{"formula": "orthorhombic LiMg2AlO4", "sg": "Cmmm, orthorhombic", "xc": "r²SCAN+rVV10", "formation energy from the elements [eV per atom]": -3.01}
{"formula": "FeF3", "sg": "Fd-3m", "xc": "r²SCAN+U", "bulk modulus B0 [GPa]": 59, "experiment": "FeF3 (R-3c): bulk modulus = 12 GPa (powder, high-pressure energy-dispersive X-ray diffraction)"}
{"formula": "Mg2BeP2", "sg": "P3m1", "xc": "r2SCAN meta-GGA", "calculated Kane energy EP of the lowest direct interband transition [eV]": 0.07}
{"formula": "NiAs-type MnSe", "xc": "r2SCAN meta-GGA", "maximum on-site magnetic moment [μB]": 4.33, "saturation magnetization [T]": 0.00, "energy by which FM order is favored over the best competing order [meV per magnetic atom]": -179}
{"formula": "BaSn2(OH)6", "sg": "R-3", "xc": "r2SCAN meta-GGA", "G-modulus [GPa]": 5, "Young's modulus [GPa]": 13}
{"formula": "hexagonal MgHfSe2", "sg": "P63/mmc, hexagonal", "case": "temperature: 300", "xc": "Boltzmann equation in PET-MAD, on a structure that the potential relaxed and DFT didn't", "κC/(κP + κC) at 300 K (phonon BTE, ML potential) [%]": 1.51, "relative contribution of four-phonon processes to the scattering of heat-carrying modes at 300 K, from the Boltzmann transport equation with a machine-learned potential [%]": 5.3, "phonon mean free path at 50% cumulative lattice thermal conductivity at 300 K (BTE, machine-learning potential) [nm]": 58.7, "κL along a at 300 K (MLIP, BTE) [W/(m K)]": 11.78, "MLIP-based phonon thermal conductivity in the b direction at 300 K from Boltzmann transport theory [W/(m K)]": 11.78, "c-axis lattice thermal conductivity at 300 K from the Boltzmann transport equation with a machine-learned potential [W/(m K)]": 12.46}
{"formula": "InN", "sg": "F-43m", "xc": "r²SCAN+rVV10", "total magnetic moment per atom [μB/atom]": 0.00}
{"formula": "tetragonal BaMoO4", "sg": "I41/amd, tetragonal", "xc": "r2SCAN meta-GGA", "total magnetic moment per atom [μB/atom]": 0.00}
{"formula": "rhombohedral Y2O3", "sg": "R-3c, rhombohedral", "xc": "r2SCAN meta-GGA", "V/N [Å³ per atom]": 14.6, "experiment": "Y2O3 (Ia-3): volume = 14.91 Å³/atom (diffraction)"}
{"formula": "tetragonal ordered Cd0.5Zn0.5SiAs2", "sg": "I-4, tetragonal", "xc": "r²SCANh", "calculated bandgap energy [eV]": 1.83}
{"formula": "Ba2PbTiO6", "sg": "P4mm", "xc": "r2SCAN meta-GGA", "G-modulus [GPa]": 78, "Young's modulus [GPa]": 194}
{"formula": "orthorhombic Sr2Rh5B4", "sg": "Cmmm, orthorhombic", "xc": "DFT (PBEsol)", "V/N [Å³ per atom]": 14.0, "experiment": "Sr2Rh5B4 (Fmmm): volume = 14.64 Å³/atom (diffraction)"}
{"formula": "orthorhombic MgAlF5", "sg": "Immm, orthorhombic", "xc": "a fit to the RPA's screening (on r²SCAN's bands)", "range-separation parameter μ [Å⁻¹]": 1.50}
{"formula": "tetragonal Ga2GeTe4", "sg": "I4, tetragonal", "xc": "r²SCAN+rVV10", "bulk modulus B0 [GPa]": 26}
{"formula": "gamma-Li3PS4", "xc": "r²SCAN+rVV10", "mass density [g/cm^3]": 1.93, "decomposition energy ΔEd (compound minus competing phases) [meV atom⁻¹]": -16, "energy of cohesion [eV per atom]": 3.67}
{"formula": "orthorhombic NaMgCl3", "sg": "Pnma, orthorhombic", "case": "(010)-oriented surface", "xc": "r2SCAN meta-GGA", "γ_surf [J/m2]": 0.28}
{"formula": "orthorhombic ZrCoP", "sg": "Pnma, orthorhombic", "xc": "DFT (PBEsol)", "formation energy from the elements [eV per atom]": -1.28}
{"formula": "Sc4FeRu4Rh", "sg": "P4/m", "xc": "r2SCAN meta-GGA", "total magnetic moment per atom [μB/atom]": 0.00}
{"formula": "CuTaVO6", "sg": "P21/c", "xc": "r2SCAN meta-GGA", "calculated bandgap energy [eV]": 1.26}
{"formula": "orthorhombic Pd3S", "sg": "Cmcm, orthorhombic", "xc": "DFT (PBEsol)", "mass density [g/cm^3]": 9.62, "decomposition energy ΔEd (compound minus competing phases) [meV atom⁻¹]": 6, "density of states at the Fermi level [per eV per atom]": 0.28, "experiment": "Pd3S (orthorhombic high-temperature phase, Ama2): density = 9.58 g/cm³ (quenched, direct density measurement)"}
{"formula": "cubic Ba3Bi4O12", "sg": "Im-3m, cubic", "case": "wavelength: 633, thickness: 10", "xc": "DFT (PBEsol)", "lowest plasma energy Ep over electric-field directions [eV]": 2.93, "intermediate-to-maximum principal plasma frequency ratio": 1, "width of the transparency window above the lowest plasmon [eV]": 0.00, "R at 633 nm [%]": 11, "plasmonic figure of merit −ε′/ε″ at 633 nm": 0.00, "CIE L*": 42}
{"formula": "Zr2NbReC4", "sg": "P63/mmc", "xc": "r2SCAN meta-GGA", "V/N [Å³ per atom]": 11.7}
{"formula": "monoclinic CaMg5Ta2O2N6", "sg": "Cm, monoclinic", "case": "NSP calculation", "xc": "r2SCAN meta-GGA", "formation energy from the elements [eV per atom]": -1.65}
{"formula": "tetragonal Sc2CuGa8", "sg": "P4/mmm, tetragonal", "xc": "r²SCAN, from the Fermi surface", "mean plasma frequency [eV]": 5.35}